Formula; Space group; Case; Method; Remark; Volume [Å³ per atom]; measured
HfTiO4; Pmma, orthorhombic; m/n superlattice, m = 2, n = 2; DFT-PBE; -; 13; -
NbSSe; P-6m2, hexagonal; -; PBE+D3(BJ); -; 19; -
FeCoPtNi; Pmmm, orthorhombic; -; PET-OMat-S (machine-learned potential); -; 12; -
AlGaP2; P-4m2, tetragonal; m/n superlattice, m = 1, n = 1; DFT-PBEsol; -; 20; -
HfVO4; Cmmm, orthorhombic; m/n superlattice, m = 1, n = 1; PET-OMat-S (machine-learned potential); -; 12; -
Au3CuSb4; P2/m, monoclinic; -; PBE+D3(BJ); -; 22; -
Cs2V2I3Br3; P-3m1, trigonal; m/n superlattice, m = 2, n = 2; DFT-r2SCAN; not the ground state; 37; -
In2PSb; P-4m2, tetragonal; -; DFT-PBE; -; 31; -
Al3Ga3As2Sb4; Pm, monoclinic; m/n superlattice, m = 1, n = 1; DFT-PBE; -; 28; -
MgZnSi2N4; P3m1, trigonal; m/n superlattice, m = 1, n = 1; PET-MAD-S 1.6 (machine-learned potential); -; 11; -
Ti4GaSn; P-6m2, hexagonal; m/n superlattice, m = 1, n = 1; MACE-MPA-0 (machine-learned potential); -; 17; -
MgCd2ZnTe4; Cm, monoclinic; -; PET-OMat-S (machine-learned potential); -; 34; -
SnPbSSe; P3m1; 3 + 3 superlattice; PET-MAD-S 1.6 (machine-learned potential); -; 28; -
Sb3AlAs4; Pmm2, orthorhombic; -; MACE-MPA-0 (machine-learned potential); -; 26; -
Al2AsSb; R3m, rhombohedral; -; DFT (LDA); -; 26; -
Mo6SiGe; F4132, cubic; m/n superlattice, m = 2, n = 2; PET-OMat-S (machine-learned potential); -; 15; -
ScInO3; P3m1, trigonal; m/n superlattice, m = 1, n = 1; DFT-PBEsol; -; 12; -
HfZrN2; P-6m2, hexagonal; -; DFT-PBEsol; -; 12; -
PrTaTe; P4/nmm, tetragonal; -; PET-OMat-S (machine-learned potential); -; 25; -
PtNiSi; F-43m, cubic; -; DFT-PBEsol; -; 14; -
Ru2Cu; P-3m1, trigonal; -; DFT-PBEsol; -; 13; -
Mg2SeS; P4/mmm, tetragonal; m/n superlattice, m = 3, n = 3; PET-OMAD-S (machine-learned potential); -; 19; -
K2SeBr3Cl3; R3m; 1 + 1 superlattice; DFT-PBE; -; 32; -
Cs2PtC2; P-3m1; -; DFT-PBEsol; -; 28; volume = 28.71 Å³/atom (diffraction)